DFT results

We ran HSE06+D3(BJ) on Sn substituting for As in AsP3 (Cm) (1 in 12) and found that its substitution energy E_sub is 0.25 eV.
When Pd4Cd5 (I4/mmm) is calculated with r²SCAN, the mean density of states in a window of roughly ±0.4 eV centred on EF is 0.333 states/eV per atom.
We ran vdW-DF-cx on a MoZn3(111) slab (Pm-3m) (11.0 Å thick layer) and found that its calculated energy gap is 0.00 eV.
When a (101) film of Sr2YCu3O6 (about 11 Å thick (on the ordered crystal's own axes), with Au for the outermost Cu) is calculated with HSE12, the maximum local spin moment is 0.744 μ_B.
We ran PBEsol on an IrNiSi(001) slab (P4/nmm) (11.9 Å thick layer) and found that its electron work function is 5.25 eV.
We ran PBEsol+D3(BJ) on a neutral missing S atom (v_S) (site 7 of 7) in CdZn7S7Se (Pm) (32-atom supercell) and found that its calculated width of the largest electronic gap close to EF is 1.427 eV and its calculated HOMO-LUMO gap is 1.427 eV.
We ran OFR2 on an O substitutional on C (O_C) (site 4 of 5) in Ta5TiC5Si (Cm) (x_O = 20%) and found that its mean density of states in a window of roughly ±0.4 eV centred on EF is 0.357 states/eV per atom.
When a neutral P-on-In antisite defect (P_In) (site 1 of 3) in ordered In0.875Al0.125P (Fmm2) (32-atom supercell) is calculated with TM, the total spin moment per cell is 0.000 μ_B and the maximum local spin moment is 0.000 μ_B.
When a CaPtSi(010) slab (P21/c) (8.6 Å thick layer) is calculated with r²SCAN, the surface formation energy is 1.14 J m-2.
We ran HSE06 on Cd8SSe2Te5 (Pmm2) and found that its calculated width of the largest electronic gap close to EF is 1.192 eV and its calculated HOMO-LUMO gap is 1.192 eV.
We ran r²SCAN+rVV10 on the (110) surface of SnPtO4 (I41md) (6.9 Å film) and found that its surface formation energy is 2.02 J m-2.
We ran r²SCAN on an Au substitutional on Rh (Au_Rh) (next to 8 Mg and 4 Rh) in Mg2WRh3 (P4/mmm) (1 out of 12) and found that its mean density of states in a window of roughly ±0.4 eV centred on EF is 0.538 states/eV per atom.
When a La substitutional on Ba (La_Ba) (4-fold site) in Ba5Ga2Sb (Fmmm) (1 out of 20) is calculated with r²SCAN, the mean density of states in a window of roughly ±0.4 eV centred on EF is 0.844 states/eV per atom.
We ran r²SCAN+SOC on AlB2-type HfB2 (P6/mmm) and found that its mean density of states in a window of roughly ±0.4 eV centred on EF is 0.093 states/eV per atom.
We ran PBEsol on Ti3Ta2NbRu6 (P-3m1) and found that its mean density of states in a window of roughly ±0.4 eV centred on EF is 1.093 states/eV per atom.
When M-type GdTaO4 (C2/c) is calculated with r²SCAN, the total magnetic moment per atom is 1.17 μ_B/atom. In the lab, it shows a saturation moment per atom of 1.147 μB (powder, saturating magnetisation at 2 K and 9 T).
We ran r²SCAN+rVV10 on a Ru substitutional on Fe (Ru_Fe) (site 2 of 2) in Fe2TlSnO6 (R3) (1 out of 8) (remark: doubtful) and found that its mean density of states in a window of roughly ±0.4 eV centred on EF is 0.354 states/eV per atom, its spin polarization around the Fermi energy is -8.33 %, its total spin moment per cell is 4.54 μ_B and its maximum local spin moment is 3.874 μ_B.
When a two-dimensional crystal of CoI3 (R-3) (1 monolayer) is calculated with r²SCAN+rVV10, the energy of cleavage is 0.24 J m-2.
We ran HSE06 on AuCu4Mg2Zn2 (Imm2) and found that its calculated energy gap is 0.00 eV.
When TiNbWAl5 (P4/mmm) is calculated with r²SCAN+SOC, the mean density of states in a window of roughly ±0.4 eV centred on EF is 0.502 states/eV per atom.
When a Ga substitutional on Sn (Ga_Sn) in Cs2SnCl3Br (I4mm) (1 out of 5) is calculated with PBEsol (remark: doubtful), the total spin moment per cell is 0.105 μ_B and the maximum local spin moment is 0.032 μ_B.
When a two-dimensional crystal of HfTeSe4 (C2/m) (1 monolayer) is calculated with HSE03+SOC, the calculated energy gap is 1.24 eV.
We ran vdW-DF2 on Ag substituting for Pd in B2 PdCu (Pm-3m) (1 in 16) and found that its substitution energy E_sub is 0.13 eV.
We ran Stillinger-Weber (force field) on Cd6Zn4Se2TeS7 (Pm) and found that its vt (polycrystal) is 2.632 km/s and its ΘD (elastic) is 303.1 K.